{"formula": "Cd6TiO8", "sg": "Fm-3m", "xc": "HSE06", "calculated band-gap energy [eV]": 1.43}
{"formula": "RuCoAl", "sg": "Cmcm", "case": "(001)-plane biaxial strain: +1.6%", "xc": "HSE06", "magnetic moment per atom [μ_B/atom]": 0.96}
{"formula": "TiN (titanium mononitride)", "sg": "P-6m2", "xc": "MS-B86bl", "mean density of states in a window of roughly ±0.2 eV centred on E_F [states/eV per atom]": 0.466, "average Fermi velocity [10⁵ m/s]": 2.921, "electron spin polarization in an energy window around E_F [%]": 41.19, "largest atomic spin magnetic moment [μ_B]": 0.607, "energy relative to the rock-salt phase [meV per atom]": 326.3}
{"formula": "alpha-lithia", "xc": "rigid-ion Morse (force field)", "remark": "without LO-TO splitting", "highest Γ-point phonon frequency [cm^-1]": 561, "observed": "highest zone-centre phonon = 520 cm⁻¹ (antifluorite, powder, Raman spectroscopy)"}
{"formula": "Cu2NiPt", "sg": "P4/mmm", "xc": "r²SCAN", "remark": "doubtful: the average over energy may be far from the value at the Fermi level itself, and can even change the other way", "mean density of states in a window of roughly ±0.2 eV centred on E_F [states/eV per atom]": 1.046}
{"formula": "TiMnCoSn", "sg": "F-43m", "case": "(001) in-plane biaxial strain of +3%, no out-of-plane cell relaxation", "xc": "HSE06", "calculated minimum direct energy gap [eV]": 1.248, "E_strained − E_unstrained [meV per atom]": 33.81, "direction-averaged in-plane stress σ_ip (positive for tension) [GPa]": 12.46}
{"formula": "GeVTe3", "sg": "R-3", "xc": "r²SCAN", "magnetic moment per atom [μ_B/atom]": 0.40}
{"formula": "MgSe (magnesium selenide)", "sg": "R3m", "xc": "HSE12", "calculated minimum direct energy gap [eV]": 3.962, "observed": "MgSe (zinc blende, F-43m): band gap = 4.05 eV (300 K)"}
{"formula": "TaVNi6", "sg": "Cmmm", "xc": "HSE06", "calculated band-gap energy [eV]": 0.00}
{"formula": "NbSe2H", "sg": "R3m", "xc": "SOGGA", "remark": "doubtful: it includes the strain energy of another functional's geometry", "E_f [eV per atom]": -0.84}
{"formula": "Cs3LaY2S6", "sg": "Cm", "xc": "HSE06", "remark": "doubtful: it includes the strain energy of another functional's geometry", "E_f [eV per atom]": -2.02}
{"formula": "ZrZnGa", "sg": "C2/m", "case": "with the lattice vectors of ZrAuGa", "xc": "r²SCAN", "ρ(300 K) [uOhm cm]": 35.1}